Simulation summary

Calculations on SiGe(110) covered by Ni3P(110) with r2SCAN+rVV10 (remark: this method failed a lab check: work of separation) yield a work of separation (WoS) of 2.24 J m-2.

Calculations on P63/m Si3N4(0001) on Fm-3m Ni(111) with r2SCAN+rVV10 (remark: this method missed its lab check) yield a bulk static ε_r of the film material along the surface normal of 7.77 and a bulk electronic dielectric constant of the film material normal to the interface of 4.09.

With r2SCAN with HSE06 band edges, we obtain for the MgCu2/InAlP2(001) interface (remark: this method failed its lab check) a φ_Bn of 0.88 eV and a φ_Bp of 1.35 eV.

With HSE06 with spin–orbit coupling, we obtain for a Si1−xGex (x = 0.5)/Si1−xSnx (x = 0.0625) heterostructure grown on Si0.75Ge0.25(001) a CBO (Si0.9375Sn0.0625 − Si0.5Ge0.5) of -0.202 eV, a VBO (Si0.5Ge0.5 − Si0.9375Sn0.0625) of 0.267 eV, a calculated energy gap of Si0.5Ge0.5 of 0.902 eV and a calculated energy gap of Si0.9375Sn0.0625 of 0.967 eV.

With r2SCAN+rVV10, we obtain for rhombohedral GeTe(11-20) covered by Ni3P(110) a shortest film–substrate distance of 2.28 Å and an interface dipole of 0.03 eV.

Calculations on the TiSb/β-Ga2O3(100) interface with r2SCAN yield an interfacial energy σ of -1.48 J m-2.

Calculations on the Ru(0001)–corundum-type Ga2O3(01−12) interface with r2SCAN+rVV10 (remark: this method failed a lab check: a work of adhesion's change between two substrates) yield an interfacial cleavage energy of 1.95 J m-2, a W_adh (upper limit 2 × metal surface energy) of 1.95 J m-2 and an equilibrium contact angle of 113 deg.

With r2SCAN+rVV10, we obtain for the Cr(110)–NaTaO3(001) interface an interface distance d_int of 1.28 Å.

With r2SCAN+rVV10 with HSE06 band edges, we obtain for a film of AgGaS2(110) on Si(110) (remark: this method missed its lab check) a VBO (AgGaS2 − Si) of -1.15 eV and a CBO (AgGaS2 − Si) of 0.01 eV.

With r2SCAN+rVV10, we obtain for SrSnO3(010) covered by AlP(110) a work of separation (WoS) of 1.87 J m-2, a shortest film–substrate distance of 1.80 Å and an interface dipole of 1.56 eV.

Calculations on the YIr/CdS(10-10) interface with r2SCAN yield an interfacial energy σ of -1.19 J m-2.

With r2SCAN+rVV10, we obtain for P-1 HfZrO4(001) [baddeleyite (001)] on P63mc CdSe(11-20) a work of separation (WoS) of 0.67 J m-2, a shortest film–substrate distance of 2.24 Å and an interface dipole of 0.22 eV.

Calculations on In0.125Al0.875P/Al0.5Ga0.5As on In0.3125Al0.6875P(001) with HSE06 with spin–orbit coupling yield a CBO (Al0.5Ga0.5As − In0.125Al0.875P) of 0.484 eV, a VBO (In0.125Al0.875P − Al0.5Ga0.5As) of -0.681 eV, a calculated energy gap of In0.125Al0.875P of 2.059 eV and a calculated energy gap of Al0.5Ga0.5As of 1.863 eV.

With HSE06 with spin–orbit coupling, we obtain for a CdTe/CdxMg1−xTe (x = 0.5) heterostructure grown on CdTe(110) a CBO (Cd0.5Mg0.5Te − CdTe) of 0.447 eV, a VBO (CdTe − Cd0.5Mg0.5Te) of 0.324 eV, a calculated energy gap of CdTe of 1.266 eV and a calculated energy gap of Cd0.5Mg0.5Te of 2.038 eV.

Calculations on amorphous Al0.7Ba0.3O1.35 on 4H-SiC with r2SCAN with hybrid band edges (remark: a learned potential made the glass) yield a hole injection barrier of 2.291 eV.

With r2SCAN+rVV10, we obtain for CaGeN2(001) covered by Ir(100) a shortest film–substrate distance of 2.01 Å and an interface dipole of 1.70 eV.

With r2SCAN+rVV10 with HSE06 band edges, we obtain for a film of Bi2S3(100) on YInO3(11-20) a VBO (Bi2S3 − YInO3) of 0.86 eV.

Calculations on the NiB/GaN(0001) interface with r2SCAN with HSE06 band edges (remark: this method failed its lab check) yield a φ_Bn of 1.24 eV and a φ_Bp of 1.91 eV.

In the lab, GaSe (P-6m2) shows a band gap of 2.1 eV (layered bulk, photoluminescence). Calculations on gallium selenide (#187) with dielectric-dependent hybrid r2SCAN yield a calculated E_g (with SOC) of 2.13 eV.

With r2SCAN+rVV10 with HSE06 band edges, we obtain for a film of TmOI(001) on La2TiO5(100) (remark: 4f levels left out) a VBO (TmOI − La2TiO5) of 0.31 eV and a CBO (TmOI − La2TiO5) of -0.78 eV.

With r2SCAN+rVV10, we obtain for ZnGa2Se4(100) covered by ThTe(100) a shortest film–substrate distance of 2.93 Å and an interface dipole of -1.14 eV.

With r2SCAN, we obtain for the YAu/F-terminated diamond(111) interface an interfacial energy σ of -4.58 J m-2.

With dielectric-dependent PBE0, we obtain for the interface between a-Ba0.8Ti0.2O1.2 and 4H-SiC (remark: a learned potential made the glass) a calculated forbidden gap width of the dielectric of 4.646 eV.

With r2SCAN with HSE06 band edges, we obtain for the NbGe2/O-terminated diamond(100) interface (remark: this method failed its lab check) a φ_Bn of 3.23 eV and a φ_Bp of 2.07 eV.